Computed values

F₆FrPt [R-3m, rhombohedral], +1% biaxial strain in the (0001) plane; vdW-DF-cx; average DOS within approximately ±0.2 eV of the Fermi level: 1.679 states/eV per atom
AlCTa₂ MAX phase; HSE06 hybrid DFT; average DOS within approximately ±0.2 eV of the Fermi level: 0.281 states/eV per atom
CLu₃ [Immm, orthorhombic], on the lattice of Y3C; PBEsol+SOC; average DOS within approximately ±0.2 eV of the Fermi level: 1.231 states/eV per atom
Hf₂N₂Ti [R-3m, rhombohedral], +1.12% shear strain between [0001] and [1-100]; DFT (PBEsol) (remark: doubtful: the average over energy may be far from the value at the Fermi level itself, and can even change the other way); average DOS within approximately ±0.2 eV of the Fermi level: 0.527 states/eV per atom
AlAuLaZn₂ [Imm2, orthorhombic]; HSE06 hybrid DFT; average DOS within approximately ±0.2 eV of the Fermi level: 0.488 states/eV per atom
tetragonal GaMn₃, -1% uniaxial strain along [001]; optB88-vdW; average DOS within approximately ±0.2 eV of the Fermi level: 0.816 states/eV per atom; ⟨v_F⟩: 2.797 10⁵ m/s; degree of spin polarisation around E_F: -54.20 %; max. atomic spin moment m_s: 2.897 μB [experiment: unstrained GaMn3 (I4/mmm): ordered moment 2 μB (powder, for Mn, neutron diffraction)]
OSn₂ [P-3m1, trigonal]; MS-B86bl; average DOS within approximately ±0.2 eV of the Fermi level: 0.432 states/eV per atom; ⟨v_F⟩: 9.210 10⁵ m/s
ordered Ti₀.₇₅Zr₀.₂₅ [Cmmm, orthorhombic], on the lattice of Sc3Zr; DFT (PBEsol); average DOS within approximately ±0.2 eV of the Fermi level: 2.224 states/eV per atom; ⟨v_F⟩: 2.560 10⁵ m/s; max. atomic spin moment m_s: 0.000 μB
Ti3Si [Pm-3n]; GW (G₀W₀@PBE); average DOS within approximately ±0.2 eV of the Fermi level: 1.417 states/eV per atom
Cu₂FeGa₄ [I4/mmm, tetragonal], on the lattice of FeCu2Al4; HSE06 hybrid DFT (remark: doubtful: the cells may be in different spin or electronic states, so their differences needn't come from the stated change); average DOS within approximately ±0.2 eV of the Fermi level: 0.222 states/eV per atom
rocksalt SSc [Fm-3m, cubic]; M06-SX; average DOS within approximately ±0.2 eV of the Fermi level: 0.379 states/eV per atom; ⟨v_F⟩: 10.55 10⁵ m/s
NiSn [Cmcm, orthorhombic]; BEEF-vdW; average DOS within approximately ±0.2 eV of the Fermi level: 0.513 states/eV per atom; ⟨v_F⟩: 6.014 10⁵ m/s
CoTa [Pm-3m, cubic], on the lattice of VCo; DFT (PBEsol); average DOS within approximately ±0.2 eV of the Fermi level: 1.272 states/eV per atom; ⟨v_F⟩: 4.322 10⁵ m/s; max. atomic spin moment m_s: 0.000 μB
Ni2PtPd [P4/mmm]; r2SCAN+rVV10; average DOS within approximately ±0.2 eV of the Fermi level: 1.147 states/eV per atom; ⟨v_F⟩: 3.261 10⁵ m/s; degree of spin polarisation around E_F: -69.39 %; max. atomic spin moment m_s: 0.912 μB
Cl₆CsMoNa [P312, trigonal], -2.4% biaxial strain in the (0001) plane; DFT (PBEsol); average DOS within approximately ±0.2 eV of the Fermi level: 0.795 states/eV per atom; degree of spin polarisation around E_F: 100 %; max. atomic spin moment m_s: 1.426 μB; strain energy per atom: 2.102 meV atom⁻¹; average in-plane stress (σ_xx + σ_yy)/2 (tensile > 0): -0.447 GPa
TaNi [P21/m]; DFT (PBEsol); average DOS within approximately ±0.2 eV of the Fermi level: 1.034 states/eV per atom; ⟨v_F⟩: 3.150 10⁵ m/s; Voigt–Reuss–Hill shear modulus: 69.88 GPa; Young's modulus (Voigt–Reuss–Hill average): 190.1 GPa; direction-averaged Drude plasma frequency: 5.192 eV; product of resistivity and electron mean free path, averaged over directions: 7.309 10⁻¹⁶ Ω m²